Computed values

InGaAlN$_{3}$ [Imm2, orthorhombic]
functional: SCAN
calculated E$_{gap}$: 1.60 eV

HfNb$_{4}$C$_{5}$ [R$\bar{3}$m, rhombohedral]
functional: PW91
average DOS within approximately ±0.2 eV of the Fermi level: 0.261 states/eV per atom

Cr$_{2}$OSe [R$\bar{3}$m, rhombohedral], on the lattice of Mn2OSe
functional: DFT (PBE)
average DOS within approximately ±0.2 eV of the Fermi level: 0.685 states/eV per atom
average Fermi velocity: 2.993 10⁵ m/s
spin polarization P close to the Fermi level: 51.73 %
maximum atom-resolved spin moment: 3.307 Bohr magnetons

vacancy-ordered double perovskite rubidium hexabromostannate, on the lattice of K2SnBr6
functional: PET-OMat-S+D3(BJ) (machine-learned potential)
modulus of rigidity (Hill average): 7.75 GPa
Hill-averaged Young's modulus: 20.16 GPa
single-crystal elastic constant C11: 23.15 GPa
single-crystal elastic constant C12: 13.70 GPa
single-crystal elastic constant C44: 10.79 GPa
isotropic Poisson ratio (VRH): 0.301
expt.: unstrained Rb2SnBr6 (Fm-3m): C11 = 19 GPa (Brillouin scattering / ultrasonics), C12 = 10.4 GPa (Brillouin scattering / ultrasonics), C44 = 8.4 GPa (Brillouin scattering / ultrasonics)

Sc$_{2}$GaAlO$_{6}$ [R3, rhombohedral]
functional: DFT (PBEsol)
electron effective mass: 2.67 m0

Ga$_{3}$P$_{2}$As [Imm2, orthorhombic], +1.2% uniaxial strain along [001]
functional: DFT (PBE)
maximum distance from P to its first-shell neighbors: 2.401 Å
average Poisson strain: -0.341 %

Sc4InAlN6 [Cm]
functional: WC
electron effective mass: 0.39 m0

Sr$_{2}$ZrTiO$_{6}$ [I4/m, tetragonal]
functional: DFT (PBEsol)
relative total energy (Amm2 phase taken as zero): -28.72 meV/atom

AsSbSeTe2, sheet, +1.5% biaxial strain in its plane
functional: hybrid DFT (HSE06)
calculated E$_{gap}$: 0.91 eV

RuHfPb2O6 [No. 107]
functional: DFT (r2SCAN)
remark: doubtful: it includes the strain energy of another functional's geometry
formation enthalpy: -2.00 eV per atom

ScCuS$_{2}$ [P3m1, trigonal], -2.4% uniaxial strain along [0001]
functional: DFT (PBEsol)
ε$_{s}$: 19.6

matlockite (PbFCl), -3% uniaxial strain along [001]
functional: HSE06@PBE
calculated E$_{g}$^dir: 4.534 eV
expt.: unstrained PbFCl (P4/nmm): band gap = 5.2 eV (single crystal, reflection spectroscopy)

Cu$_{2}$Ga$_{3}$Al$_{3}$ [P$\bar{4}$m2, tetragonal], at 5 GPa
functional: DFT (PBEsol)
lattice constant a: 3.835 Å
unit-cell parameter c: 7.792 Å
calculated density: 6.046 g/cc
avg. NN distance r$_{NN}$: 2.712 Å
shortest center-to-vertex distance in the Al coordination polyhedron: 2.712 Å
maximum distance from Al to its first-shell neighbors: 2.736 Å

Eu$_{2}$AgCuSb$_{2}$ [P$\bar{6}$m2, hexagonal]
functional: SCAN
maximum atom-resolved spin moment: 6.627 Bohr magnetons

GaAl3AsSb3 [Cm], -1% biaxial strain in the (100) plane
functional: DFT (PBEsol)
electron effective mass: 0.07 m0

Ge$_{2}$SeTe [P2$_{1}$/m, monoclinic]
functional: DFT-LDA
calculated E$_{g}$^dir: 0.274 eV

Ti$_{2}$NbVS$_{8}$ [Pmmm, orthorhombic], +3% shear strain between [010] and [100]
functional: DFT-LDA
average DOS within approximately ±0.4 eV of the Fermi level: 0.521 states/eV per atom
maximum atom-resolved spin moment: 0.000 Bohr magnetons

ZrSiC$_{2}$ [P3m1, trigonal], +2% biaxial strain in the (0001) plane
functional: DFT-LDA
strain energy per atom: 10.10 meV/atom
avg. in-plane stress (+ = tension): 6.103 GPa

Li$_{8}$CoSe$_{6}$ [P6$_{3}$cm, hexagonal]
functional: DFT (PBE)
remark: not the ground state; doubtful
maximum atom-resolved spin moment: 2.152 Bohr magnetons

KCuTiN2 [P-4m2], +1% biaxial strain in the (001) plane
functional: TPSS
electron effective mass: 0.45 m0

HfZr$_{2}$TiO$_{8}$ [I$\bar{4}$2m, tetragonal], +1.6% uniaxial strain along [001]
functional: hybrid DFT (HSE06)
calculated E$_{gap}$: 5.10 eV

MgHgS$_{2}$ [R3m, rhombohedral]
functional: DFT-LDA
direction-averaged hole mass m$_{h}$ (harmonic mean): 0.257 m0
modulus of rigidity (Hill average): 16.76 GPa
Hill-averaged Young's modulus: 46.21 GPa
single-crystal elastic constant C11: 94.75 GPa
single-crystal elastic constant C12: 54.87 GPa

In$_{2}$PAs [P$\bar{4}$m2, tetragonal]
functional: DFT-LDA
remark: without LO-TO splitting
highest Γ-point phonon frequency: 304 1/cm

Fe$_{5}$CoB$_{6}$ [Amm2, orthorhombic], +3.6% biaxial strain in the (100) plane, other dimensions held
functional: DFT (PBE)
total magnetic moment per atom: 0.67 Bohr magnetons per atom

ZnCNi3 [Pm-3m], +3% biaxial strain in the (001) plane
functional: DFT (PBE)
remark: doubtful
avg. in-plane stress (+ = tension): 9.993 GPa

Ba2AlTaO6 [Fm-3m], started as R-3
functional: GW (G0W0@PBE)
calculated E$_{g}$^dir: 5.271 eV

Pt3NiGeSi3 [Pm], -1% uniaxial strain along [100]
functional: DFT (PBEsol)
average DOS within approximately ±0.2 eV of the Fermi level: 0.282 states/eV per atom
strain energy per atom: 0.855 meV/atom
uniaxial stress σ (positive in tension): -1.978 GPa

Pb2ZrSnO6 [Pmm2], -1% biaxial strain in the (001) plane
functional: HSE06@PBE
calculated E$_{gap}$: 3.48 eV

diamond-cubic germanium
functional: DFT-LDA
atomic volume: 22.3 Å3/atom
expt.: volume = 22.63 Å³/atom (298 K, diffraction)

orthorhombic NiGe [Pnma]
functional: DFT-LDA
formation enthalpy: -0.31 eV per atom

GaAlN$_{2}$ [Cm, monoclinic], -1% biaxial strain in the (010) plane
functional: DFT (PBE)
electron effective mass: 0.24 m0

delta′-LiAl3 [Pm-3m]
functional: DFT (r2SCAN)
wavenumber of the lowest-lying optical phonon at the Brillouin zone centre (negative if imaginary): 224.2 1/cm